First-principles data

Within rev-vdW-DF2, orthorhombic PHF2 (space group No. 19) (under 3 GPa pressure) is found to have an atomic volume of 11 A^3/atom.

Within DFT (LDA), monoclinic TaMo3N4 (space group No. 10) is found to have an atomic volume of 10 A^3/atom.

Within PET-OMat-S (machine-learned potential), NbO2 (space group I41/amd) (+3% biaxial strain in the (001) plane) is found to have an atomic volume of 13 A^3/atom. When unstrained NbO2 (I41/a) is measured, the volume is 11.71 Å³/atom (diffraction).

trigonal silver gallium oxide (space group No. 156) was studied in DFT-PBE, where its atomic volume equals 14 A^3/atom. When AgGaO2 (Pna21) is measured, the volume is 13.59 Å³/atom (293 K, diffraction).

orthorhombic MgCdSn2O6 (space group No. 31) was studied in MACE-MPA-0 (machine-learned potential), where its atomic volume equals 12 A^3/atom.

rhombohedral calcium stannate (space group No. 148) (under 3 GPa pressure) was studied in PBE+D3(BJ), where its atomic volume equals 13 A^3/atom. In the lab, CaSnO3 (R-3) at ambient pressure shows a volume of 13.29 Å³/atom (diffraction).

tetragonal Na2Zn2CSe (space group No. 99) was studied in DFT-PBEsol, where its atomic volume equals 17 A^3/atom.

Within AM05, tetragonal ReFePdNi5 (space group No. 123) is found to have an atomic volume of 12 A^3/atom.

hexagonal silica (space group No. 180) was studied in DFT (r2SCAN) (remark: doubtful), where its atomic volume equals 14 A^3/atom. In experiments on SiO2 (P6222), the volume is 13.23 Å³/atom (diffraction).

Within PET-OMat-S (machine-learned potential), Co2PtNi2 (space group R-3m) (-0.8% biaxial strain in the (0001) plane) is found to have an atomic volume of 12 A^3/atom.

orthorhombic Ga5AlAsSb5 (space group No. 25) was studied in DFT-PBEsol, where its atomic volume equals 28 A^3/atom.

CdSnO3 (space group R32) (-1.5% biaxial strain in the (0001) plane) was studied in MACE-MPA-0 (machine-learned potential), where its atomic volume equals 13 A^3/atom.

Within DFT-PBE, trigonal W3CrB8 (space group No. 156) is found to have an atomic volume of 9 A^3/atom.

Within DFT (LDA), trigonal La5YO9 (space group No. 156) is found to have an atomic volume of 15 A^3/atom.

KNbO3 (space group Amm2) was studied in DFT-PBEsol, where its atomic volume equals 13 A^3/atom. In experiments on KNbO3 (Amm2), the volume is 12.94 Å³/atom (diffraction).

Within DFT (LDA), cubic LiScCo4Se8 (space group No. 216) is found to have an atomic volume of 18 A^3/atom.

Within PBE+D3, hexagonal Bi2Si3O9 (space group No. 176) is found to have an atomic volume of 14 A^3/atom.

Within DFT-PBE, KSrWNbO6 (space group F-43m) is found to have an atomic volume of 13 A^3/atom.

orthorhombic Ge7Sn (space group No. 38) was studied in MACE-MPA-0 (machine-learned potential), where its atomic volume equals 25 A^3/atom.

monoclinic AgCoPdSn (space group No. 6) was studied in DFT-PBEsol, where its atomic volume equals 15 A^3/atom.

hexagonal MoPt (space group No. 187) was studied in DFT-PBEsol, where its atomic volume equals 15 A^3/atom.

Within PET-MAD-S 1.6 (machine-learned potential), rhombohedral TiMoC2 (space group No. 166) is found to have an atomic volume of 10 A^3/atom.

Within PBE+D3(BJ), rhombohedral Al2TeSe (space group No. 160) is found to have an atomic volume of 27 A^3/atom.

Within PBEsol+D3(BJ)+U, tetragonal ZnCdTe2 (space group No. 115) is found to have an atomic volume of 30 A^3/atom.